Calculations on the (10-10) surface of In (space group P63/mmc) (11.4 Å film) with optB88-vdW yield a WF of 4.07 eV. Experiment gives In (phase not stated) a work function of 4.12 eV (polycrystal or average over low-index faces).

Calculations on a 2D form of tantalum diselenide (TaSe2) (space group P6_3/mmc) (thickness 1 layer) with DFT (LDA) yield a WF of 5.65 eV. In experiments on TaSe2 (P63/mmc), the work function is 5.5 eV (film, 4 layers, in-situ ultraviolet photoemission).